Calculated properties

Compound	Symmetry	System	observed	Theory	Remark	Result
(110) MoCrAl surface	I4mm	10.8 Å thick film	-	PBE+rVV10L	doubtful	workfunction 4.91 eV
rock-salt LaAs	Fm-3m	-	volume 29.09 Å³/atom (diffraction)	DFT-r2SCAN	-	volume per atom 29.8 A^3/atom
Ag	Fm-3m	(001) surface, 8.0 Å film	work function 4.64 eV (fcc, single crystal, (001) face)	DFT-r2SCAN	-	workfunction 4.19 eV
ordered ScTaAl0.5Ga1.5Si2	C2	-	-	DFT-PBE	-	crystal density 6.660 g/cm³; mean distance to the closest neighbouring atom 2.687 Å; unit cell dimension a 9.105 Å; lattice parameter b 8.635 Å; c-axis lattice parameter 5.077 Å; β (conventional cell) 91.32 deg